Formula & Space group & Case & Method & Remark & Result & experiment \\
\hline
In5Al2P4As3 & R3m & +0.8% biaxial strain in the (0001) plane & HSE & - & calculated lowest direct band-gap energy E$_{dir}$ 1.262 eV; ΔE vs. the undeformed cell 1.469 meV atom⁻¹; avg. in-plane stress (+ = tension) 1.153 GPa & - \\
lead titanium oxide PbTiO$_{3}$ & P2$_{1}$/m, monoclinic & (100) biaxial strain, ε = -1.5% & GGA-PBEsol & without LO-TO splitting & top zone-centre optical mode 803 1/cm & unstrained PbTiO3 (tetragonal perovskite, P4mm): highest zone-centre phonon 626.8 cm⁻¹ (ceramic, 300 K, unpolarised Raman) \\
brookite TiO$_{2}$ & - & -0.8% strain applied along the [001] axis & GGA-PBEsol & without LO-TO splitting & top zone-centre optical mode 849 1/cm & unstrained TiO2 (rutile, P42/mnm): highest zone-centre phonon 826 cm⁻¹ (Raman-active B2g mode) \\
NaAgSe & Cmme & - & PET-MAD-S 1.6+D3(BJ) (machine-learned potential) & doubtful: it relaxed to a cell whose proportions differ from the given one's by over 8% & formation energy from the elements -0.67 eV per atom & - \\
SrAlGaB2O7 & R3 & +1.5% biaxial strain in the (0001) plane & HSE & - & calculated bandgap 6.03 eV & - \\
scandium fluoride ScF$_{3}$ & Pm$\bar{3}$m, cubic & - & HSE & - & calculated bandgap 8.78 eV & - \\
Al$_{3}$NPAs & Imm2, orthorhombic & (001) biaxial strain, ε = -3% & r²SCAN & - & calculated lowest direct band-gap energy E$_{dir}$ 0.387 eV & - \\
potassium cadmium tin sulfide K$_{2}$CdSnS$_{4}$ & C2, monoclinic & - & r²SCAN & without LO-TO splitting & top zone-centre optical mode 351 1/cm & - \\
B$_{3}$N$_{2}$P & Imm2, orthorhombic & - & GGA-PBEsol & - & volume per atom 7.6 Å^3/atom & - \\
In$_{5}$As$_{3}$S$_{2}$O & Pmm2, orthorhombic & - & r²SCAN & - & density 4.730 g/cm³; mean NN distance 2.398 Å; unit-cell parameter a 4.208 Å; unit-cell edge length b 12.16 Å; cell parameter along the c axis 6.029 Å; average distance between S and its 2 nearest neighbours 2.526 Å & - \\
zinc-blende ZnTe & - & (111) biaxial strain, ε = +2.25% & HSE & - & calculated lowest direct band-gap energy E$_{dir}$ 1.928 eV & unstrained ZnTe (cubic, F-43m): band gap 2.26 eV (300 K) \\
lithium silver aluminum telluride Li$_{2}$AgAl$_{3}$Te$_{6}$ & P31m, trigonal & - & PET-OMAD-S (machine-learned potential) & - & v$_{t}$ (polycrystal) 1.525 km s⁻¹; Debye temperature (elastic) 172.6 K & - \\
ordered Ga$_{0.6}$Al$_{0.4}$As & I$\bar{4}$m2, tetragonal & - & DSH & - & calculated bandgap 2.01 eV & Ga0.6Al0.4As (alloy, F-43m): band gap 1.92 eV (film, 296 K, band-edge photoluminescence peak energy, composition by AES) \\
lithium yttrium rhodium phosphide LiYRhP & F$\bar{4}$3m, cubic & - & PET-MAD-S 1.6 (machine-learned potential) & - & v$_{L}$ (polycrystal) 4.757 km s⁻¹; v$_{t}$ (polycrystal) 1.249 km s⁻¹; Debye temperature (elastic) 168.7 K & - \\
4H-Cu & - & - & HSE & doubtful: it includes the strain energy of another functional's geometry & energy relative to the face-centred cubic (fcc) structure 1.93 meV atom⁻¹ & - \\
zirconium palladium antimonide Zr$_{6}$PdSb & Pm$\bar{3}$, cubic & constrained to the Ti$_{6}$PdSb lattice & r²SCAN & doubtful & electronic density of states near the Fermi level (within about 0.2 eV) 0.503 states/eV per atom & - \\